ZnWO4 (space group P2/c) by rVV10 -> elastic-constant Debye temperature TD 376.2 K
Ge₂VSbS₅ (space group P3m1, #156) by DFT-r2SCAN -> maximum local spin moment 1.945 μ_B
TaTiSi₂ (space group Immm, #71), (010) biaxial strain, ε∥ = +3%, ε⊥ = 0 by DFT-PBE -> DOS within ~0.2 eV of EF 0.540 states/eV per atom, average electron speed at the Fermi level 5.184 10⁵ m/s, E_strained − E_unstrained 34.15 meV/atom, mean in-plane normal stress in the tension-positive convention 11.20 GPa
BiTlSSe (space group C2/m, #12) by DFT-PBE -> formation energy per atom -0.43 eV per atom
Al₁₂CuIr₃ (space group Pmm2, #25) by DFT-PBE -> formation energy per atom -0.48 eV per atom
InTe (space group P6₃/mmc, #194) by PBE+D3(BJ) -> average volume per atom 29.8 Å³ per atom; vs measured: InTe (Fm-3m): volume = 29.22 Å³/atom (diffraction)
Ga₃InP₂Sb₂ (space group R3m, #160), lattice parameters set to InAl₃P₂Sb₂ values by DFT-PBE -> computed E_gap 0.00 eV
L12 GaFe₃ (space group Pm3̄m, #221), collinear AFM, moments changing sign from one (111) plane to the next by vdW-DF2 (remark: doubtful: it includes the strain energy of another functional's geometry) -> ΔE relative to the FM-initialized calculation 284.3 meV per Fe atom
maricite-type MnNaPO₄ by DFT-PBEsol (remark: not the ground state; doubtful) -> hole effective mass mh* harmonically averaged over directions 4.364 m0
BeMnPCl (space group Cm) by rev-vdW-DF2 -> formation energy per atom -0.38 eV per atom
MnSe2 (space group Fd-3m) by DFT-PBE -> formation energy per atom -0.48 eV per atom; vs measured: MnSe2 (Pa-3): formation enthalpy = -40 kcal/mol
TiC (space group Fm3̄m, #225), lattice parameters set to HfC values by AM05 -> elastic tensor component C44 134.8 GPa, VRH Poisson's ratio 0.124, polycrystalline P-wave velocity 7.601 km s⁻¹, polycrystalline transverse sound velocity 4.978 km s⁻¹, elastic-constant Debye temperature TD 705.2 K; vs measured: unstrained TiC (face centered cubic, Fm-3m): Poisson's ratio = 0.19
GeS, 2D sheet, under an in-plane biaxial strain of +0.5% by DFT-r2SCAN -> CBM depth below vacuum 3.29 eV
LaYO3 (space group P3m1) by SevenNet-l3i5 (machine-learned potential) -> average volume per atom 15.3 Å³ per atom
La₂BeSb₂Te (space group P6̄m2, #187), at 1.5 gigapascals by DFT-r2SCAN -> average volume per atom 37.5 Å³ per atom
W₇TaN₈ (space group Fmm2, #42) by DFT-PBEsol -> formation energy per atom -0.43 eV per atom